Calculated properties

Formula	Space group	Case	Method	Remark	Result	experimental value
WMoTe4	-	sheet	PBE	doubtful: it includes the strain energy of another functional's geometry	ΔHf -0.16 eV atom⁻¹	-
zincblende AlP	F-43m	-	LDA	-	computed bandgap 1.39 eV	band gap 2.45 eV (300 K, indirect absorption edge)
PbHfO2S	P4/mmm	under 6 GPa pressure	PBE	-	ΔV/V -4.741 %	-
ZnCuOS	Pmmm	-	PBE	-	mean density of states in a window of roughly ±0.2 eV centred on EF 0.509 states/eV per atom; average vF 3.726 10⁵ m/s	-
SiC	P-6m2	-	GFN1-xTB (tight binding)	-	volume 16.0 A^3/atom	SiC (R3m): volume 10.33 Å³/atom (diffraction)
Ba3TiO5	I4/mcm	under 8 GPa pressure	HSE06	-	computed bandgap 3.96 eV	-
Ga2PCl	R3m	-	GW (G0W0@PBEsol)	-	computed minimum direct band gap 2.390 eV	-
WRe2	Fmmm	-	WC	-	mean density of states in a window of roughly ±0.2 eV centred on EF 0.934 states/eV per atom	-
MnPtTe2	P-3m1	-	PBEsol	-	net spin moment 0.93 μ_B/atom	-
ThRu3Si2	P6/mmm	+3% biaxial strain parallel to (11-20)	PBEsol	-	computed bandgap 0.00 eV	-
Li2NbBiO6	R3	+2.4% biaxial strain parallel to (0001)	MACE-MPA-0 (machine-learned potential)	-	strain energy 9.528 meV/atom; average of the two in-plane principal stresses (tension taken as positive) 4.937 GPa	-
CuS2	Pnnm	-	PET-OMat-S (machine-learned potential)	-	volume 16.6 A^3/atom	CuS2 (P21): volume 15.46 Å³/atom (293 K, diffraction)